Computed values

MgZn₇S₆Se₂ [P3m1], +1.5% (0001) biaxial strain by r2SCAN+rVV10 → CBM effective mass 0.18 mₑ
ZrTi₂V₂N₅ [Immm], +1% (001) biaxial strain by PBE → V/N 10.0 Å3/atom
Cd₂TiSnO₆ [R3] by HSEsol → theoretical bandgap energy 3.66 eV
TaWS₄, sheet, biaxial strain ε∥ = +3.6% by WC → N(E) within ~0.2 eV of EF 0.369 states/eV per atom
ScBiO₂S [I4mm] by PBEsol → hole effective mass mh* harmonically averaged over directions 0.642 mₑ
SrLa₂SnO₆ [P2₁/c] by SevenNet-0 (machine-learned potential) → modulus of rigidity (Hill average) 40.15 GPa, E_VRH 103.7 GPa, polycrystalline Poisson's ratio ν (Hill average) 0.292, longitudinal acoustic velocity (polycrystalline average) 4.770 km s⁻¹, vt (polycrystal) 2.587 km s⁻¹, θD from the mean sound velocity 340.6 K
manganese diboride (MnB₂) [P6/mmm] by PBEsol (remark: not the ground state) → V/N 7.3 Å3/atom; vs experiment: volume 7.92 Å³/atom (diffraction)
AlGaO3 [R3c] by GLLB-SC → hole effective mass mh* harmonically averaged over directions 1.765 mₑ
2H-ScCuO₂, -1.6% (0001) biaxial strain by PBE → εzz (z normal to the (0001) plane) 0.860 %
GeSn₃S₅Se₃ [Pm] by MACE-MPA-0+D3(BJ) (machine-learned potential) → modulus of rigidity (Hill average) 20.77 GPa, E_VRH 51.95 GPa, polycrystalline Poisson's ratio ν (Hill average) 0.251
MgCdF₄ [Cmmm], -3% (010) biaxial strain by PBE → strain energy 20.55 meV atom⁻¹, avg. in-plane stress (+ = tension) -8.035 GPa
In₄SbAs₃ [P-43m] by r2SCAN+D3(BJ)-ATM → empirically predicted hardness HV 3.900 GPa, longitudinal acoustic velocity (polycrystalline average) 3.984 km s⁻¹, vt (polycrystal) 2.144 km s⁻¹, θD from the mean sound velocity 229.9 K